{"compound": "Rb2CdF4", "space_group": "I4/mmm, tetragonal", "method": "r²SCAN", "V/N [Å^3/atom]": 19.4}
{"compound": "Ga5AlP2As4", "space_group": "R3, rhombohedral", "method": "PBEsol+D3(BJ)", "V/N [Å^3/atom]": 21.6}
{"compound": "Mg2CdZnO4", "space_group": "P-4m2, tetragonal", "method": "r²SCAN", "V/N [Å^3/atom]": 12.8}
{"compound": "AsAt3", "space_group": "R-3, rhombohedral", "system": "at 6 GPa", "method": "rVV10", "V/N [Å^3/atom]": 33.8}
{"compound": "ordered ScTe0.5Se1.5", "space_group": "P1, triclinic", "method": "LDA", "V/N [Å^3/atom]": 24.1}
{"compound": "BaIn2P2", "space_group": "R-3m, rhombohedral", "method": "PBEsol", "V/N [Å^3/atom]": 27.3, "experimental value": "BaIn2P2 (P21/m): volume 26.92 Å³/atom (90 K, diffraction)"}
{"compound": "lutetium orthotantalate", "space_group": "P2/c, monoclinic", "system": "+2.4% strain applied along the [010] axis", "method": "PET-MAD-S 1.6 (machine-learned potential)", "V/N [Å^3/atom]": 12.0, "experimental value": "unstrained LuTaO4 (P2/c): volume 11.92 Å³/atom (diffraction)"}
{"compound": "Au3Ge", "space_group": "Pm-3m, cubic", "method": "r²SCAN", "V/N [Å^3/atom]": 17.8}
{"compound": "Mo2Ge", "space_group": "P-31m, trigonal", "method": "r²SCAN", "remark": "doubtful: it relaxed to a cell whose proportions differ from the given one's by over 8%", "V/N [Å^3/atom]": 18.6}
{"compound": "ordered ZnS0.6Te0.4", "space_group": "C2, monoclinic", "system": "-3% strain applied along the [010] axis", "method": "PET-OMat-S (machine-learned potential)", "V/N [Å^3/atom]": 23.4}
{"compound": "VTi3C4", "space_group": "I4/mmm, tetragonal", "method": "GFN1-xTB (tight binding)", "V/N [Å^3/atom]": 9.3}
{"compound": "Al3As2Sb", "space_group": "P3m1, trigonal", "method": "PBEsol", "V/N [Å^3/atom]": 24.9}
{"compound": "AlB2-type zirconium boride", "space_group": "P6/mmm, hexagonal", "method": "HISS", "V/N [Å^3/atom]": 10.1, "experimental value": "volume 10.18 Å³/atom (diffraction)"}
{"compound": "HfPSe", "space_group": "Immm", "method": "PET-OMat-S (machine-learned potential)", "V/N [Å^3/atom]": 19.1}
{"compound": "orthorhombic tricopper germanide", "method": "vdW-DF-cx", "V/N [Å^3/atom]": 12.5}
{"compound": "stibnite-type bismuth trisulfide", "system": "-2.4% strain applied along the [001] axis", "method": "LDA", "V/N [Å^3/atom]": 23.7, "experimental value": "unstrained Bi2S3 (Pnma): volume 25.36 Å³/atom (diffraction)"}
{"compound": "Mo4W3Al", "space_group": "Pmmm, orthorhombic", "method": "SOGGA", "V/N [Å^3/atom]": 15.3}
{"compound": "BaAg2SiS4", "space_group": "I-42m, tetragonal", "method": "HSE06", "V/N [Å^3/atom]": 23.3}
{"compound": "stannite-type CZGSe", "method": "MACE-MPA-0 (machine-learned potential)", "V/N [Å^3/atom]": 22.6, "experimental value": "volume 21.73 Å³/atom (diffraction)"}
{"compound": "Ga5In3Sb8", "space_group": "P3m1", "method": "r2SCAN+rVV10", "V/N [Å^3/atom]": 30.8}
{"compound": "HfTiRh2As2", "space_group": "P-4m2, tetragonal", "method": "PBEsol", "V/N [Å^3/atom]": 17.3}
{"compound": "GeSi2", "space_group": "Imma", "system": "at 2 GPa", "method": "LDA", "V/N [Å^3/atom]": 20.1}
{"compound": "Cd5ZnS4Te2", "space_group": "P3m1", "method": "PBEsol", "V/N [Å^3/atom]": 26.7}
{"compound": "Tl2Ga2S2TeSe", "space_group": "Pm, monoclinic", "method": "LDA", "V/N [Å^3/atom]": 24.0}
{"compound": "Ti2MoPd", "space_group": "Fm-3m", "method": "PET-OMat-S (machine-learned potential)", "V/N [Å^3/atom]": 15.6}
{"compound": "CSe2", "space_group": "Cmce", "system": "at 1.5 GPa", "method": "rVV10", "V/N [Å^3/atom]": 25.0}
{"compound": "CsMgBi", "space_group": "P4/nmm, tetragonal", "method": "r2SCAN+rVV10", "V/N [Å^3/atom]": 37.8}
{"compound": "In3AlNSb3", "space_group": "Amm2", "method": "r²SCAN", "V/N [Å^3/atom]": 28.1}
{"compound": "CaZnSn", "space_group": "P6_3mc, hexagonal", "system": "at 1.5 GPa", "method": "r²SCAN", "V/N [Å^3/atom]": 22.9, "experimental value": "CaZnSn (P63mc) at ambient pressure: volume 23.86 Å³/atom (diffraction)"}
{"compound": "GaScO3", "space_group": "R3c, rhombohedral", "method": "r2SCAN+D3(BJ)", "V/N [Å^3/atom]": 10.5}
{"compound": "CsRb2Br3F6", "space_group": "C2/m", "method": "r2SCANh", "V/N [Å^3/atom]": 28.2}
{"compound": "ScGaAl3N5", "space_group": "Imm2, orthorhombic", "method": "PBEsol", "V/N [Å^3/atom]": 11.4}